DFT results

LaAgZn2 (Fm-3m, cubic) was studied in HSE12, where its volume equals 21 Å³/atom.

Experiment gives unstrained CaAs (P-62m) a volume of 26.39 Å³/atom (diffraction). Within PBEsol, CaAs (P-62m, hexagonal) (uniaxially strained by -1% along [0001]) is found to have a volume of 25 Å³/atom.

NaLaZr2O6 (C2/c, monoclinic) was studied in r2SCAN, where its volume equals 17 Å³/atom.

Within r2SCAN, Cd2Be4Se3Te3 (P3m1) is found to have a volume of 24 Å³/atom.